Calculated properties

We ran DFT (PBEsol) on trigonal WTaC [P3m1] and found that its C13 is 194.8 GPa, its C33 is 550.3 GPa, its C44 is 163.4 GPa, its direction-averaged ωp is 5.751 eV, its basal-plane Drude plasma energy ħω_p is 5.534 eV and its c-axis unscreened plasma energy is 6.162 eV.
We ran DFT (PBEsol) on tetragonal Al4P3As [P-4m2] and found that its C13 is 63.22 GPa, its C33 is 122.2 GPa, its C44 is 57.37 GPa, its Poisson's ratio (Voigt–Reuss–Hill average) is 0.274, its Vickers hardness (empirical model) is 6.667 GPa and its polycrystalline longitudinal sound velocity is 7.227 km/s.
We ran DFT (r2SCAN) on trigonal MoWB [P3m1] and found that its C13 is 179.9 GPa, its C33 is 538.2 GPa, its C44 is 170.5 GPa, its direction-averaged ωp is 5.600 eV, its basal-plane Drude plasma energy ħω_p is 5.070 eV and its c-axis unscreened plasma energy is 6.534 eV.
We ran DFT (PBE) on alpha-zirconium and found that its C13 is 66.10 GPa, its C33 is 165.5 GPa, its C44 is 26.08 GPa, its Poisson's ratio (Voigt–Reuss–Hill average) is 0.340, its polycrystalline longitudinal sound velocity is 4.628 km/s and its shear sound speed (polycrystalline) is 2.279 km/s. When Zr (P63/mmc) is measured, the C13 is 65.3 GPa (single crystal, 298 K), the C33 is 173 GPa, the C44 is 32 GPa (hcp, single crystal, 298 K), the Poisson's ratio is 0.34 (polycrystal, 295 K), the longitudinal speed of sound is 4650 m/s (hexagonal, 298 K) and the transverse speed of sound is 2.22 km/s.
When tetragonal MoTa3 [P4/mmm] is calculated with DFT (PBEsol), the C13 is 178.8 GPa, the C33 is 309.9 GPa, the C44 is 54.21 GPa, the direction-averaged ωp is 8.191 eV, the basal-plane Drude plasma energy ħω_p is 8.068 eV and the c-axis unscreened plasma energy is 8.432 eV.
When InB3P4 [I-42m] is calculated with DFT-LDA, the C13 is 84.01 GPa, the C33 is 238.7 GPa, the C44 is 115.9 GPa, the Poisson's ratio (Voigt–Reuss–Hill average) is 0.207, the Vickers hardness (empirical model) is 14.88 GPa and the polycrystalline longitudinal sound velocity is 8.146 km/s.
We ran DFT (PBEsol) on NbRuRhAl [P4mm] and found that its C13 is 192.1 GPa, its C33 is 306.1 GPa, its C44 is 110.7 GPa, its direction-averaged ωp is 4.899 eV, its basal-plane Drude plasma energy ħω_p is 5.050 eV and its c-axis unscreened plasma energy is 4.583 eV.
When hexagonal Al2AgTi [P-6m2] is calculated with DFT (PBEsol), the C13 is 71.44 GPa, the C33 is 231.4 GPa, the C44 is 70.39 GPa, the direction-averaged ωp is 3.744 eV, the basal-plane Drude plasma energy ħω_p is 4.359 eV and the ⟨ρλ⟩ (orientational average) is 17.51 10⁻¹⁶ Ω m².
We ran DFT-LDA on rhombohedral InScN2 [R-3m] and found that its C13 is 113.2 GPa, its C33 is 378.5 GPa, its C44 is 91.03 GPa, its Poisson's ratio (Voigt–Reuss–Hill average) is 0.266, its polycrystalline longitudinal sound velocity is 7.362 km/s and its shear sound speed (polycrystalline) is 4.155 km/s.
We ran r2SCAN+D4 on AlB2P2As [I-4m2] and found that its C13 is 73.46 GPa, its C33 is 264.2 GPa, its C44 is 110.5 GPa, its Poisson's ratio (Voigt–Reuss–Hill average) is 0.195, its Vickers hardness (empirical model) is 14.77 GPa and its polycrystalline longitudinal sound velocity is 8.671 km/s.
We ran DFT-LDA on InB2N3 [P3m1] and found that its C13 is 122.0 GPa, its C33 is 721.0 GPa, its C44 is 105.5 GPa, its Poisson's ratio (Voigt–Reuss–Hill average) is 0.286, its polycrystalline longitudinal sound velocity is 8.354 km/s and its shear sound speed (polycrystalline) is 4.571 km/s.
We ran DFT (PBEsol) on NbSiC2 [P-4m2] and found that its C13 is 152.6 GPa, its C33 is 313.3 GPa, its C44 is 52.77 GPa, its direction-averaged ωp is 4.638 eV, its basal-plane Drude plasma energy ħω_p is 5.002 eV and its c-axis unscreened plasma energy is 3.807 eV.